Crystal	Space group	Case	Method	Remark	Result	measured
HfZrTiSiO<sub>8</sub>	P2, #3	-	SevenNet-0 (machine-learned potential)	-	VRH shear modulus G 46.76 GPa; VRH-averaged elastic modulus E 129.2 GPa; highest zone-center phonon frequency of the computed cell 832.3 1/cm; Hill-averaged Poisson ratio 0.382; v<sub>L</sub> (polycrystal) 6.778 km/s; transverse wave speed c<sub>T</sub> in a polycrystalline solid 2.964 km/s	-
HfMoN<sub>2</sub>	P-6m2, #187	neutral N interstitial (N<sub>i</sub>), cell size N<sub>atoms</sub> = 36	PBE	-	displacement d<sub>max</sub> of the most displaced host atom 0.150 Å	-
PbSiC2	P3m1	(11-20) surface, 8.5 Å film	PBE+D3(BJ)	doubtful: it includes the strain energy of another functional's geometry	surface energy 1.18 J/m^2	-
(100)-oriented AgCuIn<sub>2</sub>S<sub>4</sub> surface	I-4, #82	5.6 Å thick film	PBEsol	-	conduction band minimum below the vacuum level 4.22 eV	-
In<sub>8</sub>Te<sub>4</sub>SeS<sub>3</sub>	-	2D sheet	PET-OMat-S (machine-learned potential)	doubtful: the cell and its end members may not have kept one structure	mixing energy relative to isostructural In<sub>2</sub>TeSe and In<sub>2</sub>TeS sheets -0.358 meV/atom	-
GeSiO4	P21	(001) surface, 21.1 Å film	HSE06@PBE	-	calculated band gap 4.89 eV	-
(010)-oriented SnSiO<sub>4</sub> surface	Cmmm, #65	6.4 Å thick film	PBE	-	IP 7.49 eV	-
wurtzite-derived zinc silicon nitride	-	-	PBE	-	volume per atom 10.6 Å³ per atom	-
Cd2Al3GaS8	C2	-	r2SCAN	-	formation energy from the elements -1.09 eV atom⁻¹	-
(100)-oriented LiYAlSi<sub>2</sub> surface	Imm2, #44	4.0 Å thick film	PBE	-	density of electronic states g(E) within roughly 0.2 eV on either side of the Fermi level 0.558 states/eV per atom	-
copper indium oxide (CuInO<sub>2</sub>)	R3m, #160	(11-20) facet, 5.2 Å thick film	PBE	-	conduction band minimum below the vacuum level 4.50 eV	-
BN	P-6m2	sheet, 1 layer	HSE06	-	calculated minimum direct energy gap 6.110 eV	BN (hexagonal (h-BN), P63/mmc): smallest direct gap = 6.45 eV (film, doped, 300 K, photocurrent excitation spectroscopy)
Bi4Sb2STe8	P-1	Ge substituting for Bi (next to 2 S and 4 Te), 1 in 8	r²SCAN+rVV10	-	lattice parameter a 4.274 Å; cell parameter along the b axis 10.66 Å; c lattice constant 11.30 Å; average bond length at the dopant site (6 nearest neighbors) 3.038 Å; change in cell volume per atom -1.894 %	-
(001)-oriented rock-salt rubidium fluoride surface	-	17.2 Å thick film	SevenNet-0+D3(BJ) (machine-learned potential)	-	surface energy 0.28 J/m^2	-
(11-20)-oriented TiNb<sub>2</sub>MoN<sub>4</sub> surface	P-6m2, #187	5.8 Å thick film	PBEsol	doubtful: it includes the strain energy of another functional's geometry	surface energy 2.78 J/m^2	-
TiO2-II	Pbcn	(001) surface, 7.3 Å film	r2SCAN	-	surface energy 1.46 J/m^2	TiO2 (rutile, P42/mnm): mean surface energy = 2.2 J/m² (surface enthalpy)
SnGeO<sub>4</sub>	Cmmm, #65	-	HSE06@PBE	-	calculated largest E<sub>g</sub> near the Fermi energy 2.808 eV; calculated E<sub>LUMO</sub> − E<sub>HOMO</sub> 2.808 eV	-
BeZnO2	P3m1	Cd substituting for Zn, 1 in 9	PBE	-	ΔE<sub>sub</sub> 1.79 eV	-
MgTe	-	(10-10) film, about 12 Å thick, with S for the outermost Te	LAK	-	IP 5.99 eV	-
(11-20)-oriented WMoN<sub>2</sub> surface	P3m1, #156	4.4 Å thick film	PBEsol	-	surface energy 1.62 J/m^2	-
AgIn	P-6m2, #187	-	PBEsol	-	lattice parameter a 3.190 Å; c lattice constant 4.522 Å; density 9.279 g/cc; mean distance to the closest neighbouring atom 2.916 Å; min. internuclear distance 2.916 Å	-
NiCo<sub>2</sub>Ge<sub>2</sub>	P3m1, #156	-	PET-OMat-S (machine-learned potential)	-	formation energy from the elements -0.16 eV atom⁻¹	-
Hf2S3Se	-	neutral S vacancy (site 1 of 3) in a sheet, 36-atom cell	HSE06	doubtful	conduction band minimum below the vacuum level 4.63 eV	-
In3P2As	I-4m2	(100) surface, 4.3 Å film	PBE+D3(BJ)	-	conduction band minimum below the vacuum level 3.61 eV	-
zinc-blende cadmium telluride	F-43m, #216	In at the Cd position (In<sub>Cd</sub>), substituted fraction x = 1/16	PBEsol	doubtful	cell spin magnetic moment 0.496 Bohr magnetons; max. atomic spin moment m<sub>s</sub> 0.103 Bohr magnetons	-
Cd3HgTe4	Cm	-	PET-OMat-S (machine-learned potential)	-	volume per atom 36.5 Å³ per atom	-
H<sub>4</sub>AsF	P6<sub>3</sub>mc, #186	Se at the F position (Se<sub>F</sub>), substituted fraction x = 1/6	PBE	-	ΔE<sub>sub</sub> 4.47 eV	-
Fe<sub>9</sub>CoPt<sub>2</sub>	P2/m, #10	-	PBEsol	-	formation energy from the elements -0.01 eV atom⁻¹	-
Ca<sub>3</sub>PI<sub>3</sub>	I4<sub>1</sub>32, #214	neutral Cu interstitial defect (Cu<sub>i</sub>), 28-atom host supercell, chemical potentials taken from the elemental phases	MACE-MPA-0 (machine-learned potential)	-	E<sub>form</sub> 1.46 eV	-
Sn<sub>3</sub>WS<sub>4</sub>Se<sub>4</sub>	P-6m2, #187	-	rVV10	-	density of electronic states g(E) within roughly 0.4 eV on either side of the Fermi level 0.376 states/eV per atom; highest zone-center phonon frequency of the computed cell 357.9 1/cm	-
cesium chloride (CsCl)	-	(110) surface slab, approximately 8 Å thick, with Ag on the outermost Cs sites	PBE0@PBE	-	IP 8.29 eV	-
CsAgCl2	P4/nmm	-	PBE	-	formation energy from the elements -1.27 eV atom⁻¹	-